{"compound": "C11H18CdO10", "space_group": "#2", "method": "r²SCAN+rVV10", "bandgap pressure coefficient αP [meV/GPa]": -87.9, "computed dE_g/d ln V [eV]": 1.55, "computed volume deformation potential of the minimum direct band gap [eV]": 1.57, "bulk modulus (K) [GPa]": 17.7}
{"compound": "K2MnV2O7", "space_group": "P-421m", "method": "r²SCAN+U", "bandgap pressure coefficient αP [meV/GPa]": -53.4, "computed dE_g/d ln V [eV]": 1.96, "computed volume deformation potential of the minimum direct band gap [eV]": 1.89, "logarithmic volume derivative of the magnetic moment": 0.04, "bulk modulus (K) [GPa]": 36.7}
{"compound": "PrZr3F15", "space_group": "R3m", "method": "DFT-r2SCAN", "remark": "4f levels left out", "bandgap pressure coefficient αP [meV/GPa]": 65.5, "computed dE_g/d ln V [eV]": -5.35, "computed volume deformation potential of the minimum direct band gap [eV]": -5.12, "bulk modulus (K) [GPa]": 81.7}
{"compound": "Ca1 Cu1 F6", "space_group": "#2", "method": "DFT-r2SCAN", "bandgap pressure coefficient αP [meV/GPa]": 43.3, "computed dE_g/d ln V [eV]": -1.56, "computed volume deformation potential of the minimum direct band gap [eV]": -1.23, "logarithmic volume derivative of the magnetic moment": 0.62, "bulk modulus (K) [GPa]": 36.0}
{"compound": "As1 F6 Rb1", "space_group": "#148", "method": "DFT-r2SCAN", "bandgap pressure coefficient αP [meV/GPa]": 98.3, "computed dE_g/d ln V [eV]": -1.77, "computed volume deformation potential of the minimum direct band gap [eV]": -1.77, "bulk modulus (K) [GPa]": 18.1}
{"compound": "Ag3 Bi1 Se6 Y2", "space_group": "#12", "method": "DFT-r2SCAN", "bandgap pressure coefficient αP [meV/GPa]": -13.4, "computed dE_g/d ln V [eV]": 0.80, "computed volume deformation potential of the minimum direct band gap [eV]": -0.08, "bulk modulus (K) [GPa]": 59.9}
{"compound": "Ca3 P2 S8", "space_group": "#164", "method": "DFT-r2SCAN", "bandgap pressure coefficient αP [meV/GPa]": -73.4, "computed dE_g/d ln V [eV]": 3.16, "computed volume deformation potential of the minimum direct band gap [eV]": 3.15, "bulk modulus (K) [GPa]": 43.1}
{"compound": "Cu1 O16 W4 Zn3", "space_group": "#3", "method": "DFT-r2SCAN", "bandgap pressure coefficient αP [meV/GPa]": -21.3, "computed dE_g/d ln V [eV]": 3.12, "bulk modulus (K) [GPa]": 146}
{"compound": "Li4P2O7", "space_group": "P21/c", "method": "DFT-r2SCAN", "bandgap pressure coefficient αP [meV/GPa]": 78.1, "computed dE_g/d ln V [eV]": -4.63, "computed volume deformation potential of the minimum direct band gap [eV]": -4.73, "bulk modulus (K) [GPa]": 59.3}
{"compound": "Cu1 La2 Mn1 O6", "space_group": "#12", "method": "r²SCAN+U", "bandgap pressure coefficient αP [meV/GPa]": -37.8, "computed dE_g/d ln V [eV]": 5.80, "computed volume deformation potential of the minimum direct band gap [eV]": 5.06, "logarithmic volume derivative of the magnetic moment": 0.17, "bulk modulus (K) [GPa]": 153}
{"compound": "Cr1 O6 Sb1 Sr2", "space_group": "#14", "method": "r²SCAN+U", "bandgap pressure coefficient αP [meV/GPa]": 25.9, "computed dE_g/d ln V [eV]": -4.40, "computed volume deformation potential of the minimum direct band gap [eV]": -4.79, "logarithmic volume derivative of the magnetic moment": 0.16, "bulk modulus (K) [GPa]": 170}
{"compound": "Fe2 O4 Sr1", "space_group": "#14", "method": "r²SCAN+U", "bandgap pressure coefficient αP [meV/GPa]": -6.8, "computed dE_g/d ln V [eV]": 0.55, "computed volume deformation potential of the minimum direct band gap [eV]": 0.39, "logarithmic volume derivative of the magnetic moment": 0.08, "bulk modulus (K) [GPa]": 80.5}
{"compound": "La3Al5S12", "space_group": "Ia-3d", "method": "DFT-r2SCAN", "bandgap pressure coefficient αP [meV/GPa]": -4.1, "computed dE_g/d ln V [eV]": 0.33, "computed volume deformation potential of the minimum direct band gap [eV]": 0.33, "bulk modulus (K) [GPa]": 79.9}
{"compound": "Ge1 Mg2 S4", "space_group": "#62", "method": "DFT-r2SCAN", "bandgap pressure coefficient αP [meV/GPa]": -3.8, "computed dE_g/d ln V [eV]": 0.22, "computed volume deformation potential of the minimum direct band gap [eV]": 0.34, "bulk modulus (K) [GPa]": 57.3}
{"compound": "Ga1 P1 S1 Se3", "space_group": "#1", "method": "r²SCAN+rVV10", "bandgap pressure coefficient αP [meV/GPa]": -133, "computed dE_g/d ln V [eV]": 3.33, "computed volume deformation potential of the minimum direct band gap [eV]": 0.49, "bulk modulus (K) [GPa]": 25.1}
{"compound": "O1 P1 Y1 Zn1", "space_group": "#166", "method": "DFT-r2SCAN", "bandgap pressure coefficient αP [meV/GPa]": 12.4, "computed dE_g/d ln V [eV]": -1.34, "computed volume deformation potential of the minimum direct band gap [eV]": -1.45, "bulk modulus (K) [GPa]": 108}
{"compound": "α-MgH2", "space_group": "P42/mnm", "method": "DFT-r2SCAN", "bandgap pressure coefficient αP [meV/GPa]": 11.2, "computed dE_g/d ln V [eV]": -0.58, "computed volume deformation potential of the minimum direct band gap [eV]": -2.93, "bulk modulus (K) [GPa]": 51.6, "experiment": "bulk modulus = 43 GPa (give or take 2, at room temperature)"}
{"compound": "Cr1 F6 Zn1", "space_group": "#148", "method": "r²SCAN+U", "bandgap pressure coefficient αP [meV/GPa]": -23.3, "computed dE_g/d ln V [eV]": 0.67, "computed volume deformation potential of the minimum direct band gap [eV]": 1.17, "logarithmic volume derivative of the magnetic moment": 0.01, "bulk modulus (K) [GPa]": 28.6}
{"compound": "Be1 Se2 Zn1", "space_group": "#31", "method": "DFT-r2SCAN", "bandgap pressure coefficient αP [meV/GPa]": 64.6, "computed dE_g/d ln V [eV]": -4.59, "computed volume deformation potential of the minimum direct band gap [eV]": -4.59, "bulk modulus (K) [GPa]": 71.1}
{"compound": "Mo1 N1 Na5 O4", "space_group": "#63", "method": "DFT-r2SCAN", "bandgap pressure coefficient αP [meV/GPa]": 19.2, "computed dE_g/d ln V [eV]": -1.22, "computed volume deformation potential of the minimum direct band gap [eV]": -1.31, "bulk modulus (K) [GPa]": 63.8}
{"compound": "MnP2O7", "space_group": "P63/m", "method": "r²SCAN+U", "bandgap pressure coefficient αP [meV/GPa]": 40.8, "computed dE_g/d ln V [eV]": -2.94, "computed volume deformation potential of the minimum direct band gap [eV]": -3.63, "logarithmic volume derivative of the magnetic moment": 0.15, "bulk modulus (K) [GPa]": 71.9}
{"compound": "Ba1 Co1 F4", "space_group": "#9", "method": "r²SCAN+U", "bandgap pressure coefficient αP [meV/GPa]": -17.3, "computed dE_g/d ln V [eV]": 0.98, "computed volume deformation potential of the minimum direct band gap [eV]": 0.99, "logarithmic volume derivative of the magnetic moment": 0.02, "bulk modulus (K) [GPa]": 56.9}
{"compound": "As1 F6 H3 O1", "space_group": "#2", "method": "r²SCAN+rVV10", "bandgap pressure coefficient αP [meV/GPa]": 44.9, "computed dE_g/d ln V [eV]": -0.83, "computed volume deformation potential of the minimum direct band gap [eV]": -1.07, "bulk modulus (K) [GPa]": 18.4}
{"compound": "Co1 O8 P2 Sn1", "space_group": "#11", "method": "r²SCAN+U", "bandgap pressure coefficient αP [meV/GPa]": 17.9, "computed dE_g/d ln V [eV]": -0.90, "computed volume deformation potential of the minimum direct band gap [eV]": -1.00, "logarithmic volume derivative of the magnetic moment": 0.00, "bulk modulus (K) [GPa]": 50.3}